Calculated properties

[PET-OMAD-S (machine-learned potential)] ZrTiSe₄ (space group No. 115), under 2 GPa pressure: V/N = 21.5 Å3/atom; vs expt.: ZrTiSe4 (P2/m) at ambient pressure: volume = 23.13 Å³/atom (diffraction)